| Formula | Symmetry | System | Theory | Remark | Result | observed |
|---|---|---|---|---|---|---|
| CrSi2-type HfSn2 | - | (11-21)-oriented surface | RPBE | - | adsorption energy of intact H2O (RPBE) -0.63 eV | - |
| Ag1 Al2 Cu1 Te4 | I-4, No. 82 | - | HSE06 | - | theoretical electronic band gap 2.08 eV | - |
| C3 Sc4 | I-43d, No. 220 | (211)-oriented surface | r2SCAN+rVV10 | may be polar | surface energy σ 2.17 J/m² | - |
| Ca1 Sb1 Sc1 | I4/mmm, No. 139 | - | r2SCAN+rVV10 | the magnetic order is undecided | largest atom-resolved magnetic moment 0.50 μ_B; saturation magnetization 0.11 T; Fermi-level spin polarization magnitude 50 %; lowest energy among non-FM spin configurations, referenced to FM 1 meV per magnetic atom | - |
| GaTi7F24 | P-1 | - | r2SCAN+U | - | cell volume per atom 13.5 Å^3/atom | - |
| pyrite-type cadmium peroxide | - | - | derived from HSE06, and from the study of doping limits (r2SCAN, against HSE06's band edges) | - | Fermi energy range ΔE_F between the two doping limits 2.61 eV | - |
| Ba1 Rh1 Sn4 | Cmcm, No. 63 | (041)-oriented surface | RPBE | - | vacuum work function 3.49 eV | - |
| In4 Mg1 Ni1 | I4/mcm, No. 140 | (211)-oriented surface, spin-restricted | r2SCAN | - | vacuum work function 3.90 eV | - |
| zinc-blende gallium(III) antimonide | F-43m, No. 216 | spin-restricted | r2SCAN+rVV10 | - | theoretical density 5.59 g/cc; cohesion energy 3.12 eV per atom | GaSb (F-43m): density = 5.61 g/cm³ (300 K); GaSb (zinc blende, F-43m): cohesive energy = 580 kJ/mol |
| Cu2Ga2Se3S | C2 | - | r2SCAN+rVV10 | - | formation energy per atom -0.59 eV per atom | - |
| LaCuSi | P63/mmc | (10-13) surface | PBEsol | - | vacuum work function 2.87 eV | - |
| ottemannite Sn2S3 | Pnma | - | an optimally tuned hybrid with spin-orbit coupling | - | theoretical electronic band gap 1.34 eV | band gap = 1.14 eV (powder, optical measurement) |
| CaFe2Si2 | I4/mmm | neutral Fe vacancy | r2SCAN | - | ΔM_tot per vacancy 2.07 μ_B | - |
| cobaltous thiocyanate | C2/m, No. 12 | - | HSE06 | - | theoretical min. direct gap 1.90 eV | band gap = 3.2 eV (powder, diffuse reflectance) |
| Ag4 Nd3 Sn4 | Immm, No. 71 | (001)-oriented surface | r2SCAN | - | surface energy σ 1.16 J/m² | - |
| O4 Sn1 V1 | Cmmm, No. 65 | - | r2SCAN | - | shear modulus 117 GPa; Young's modulus E 301 GPa | - |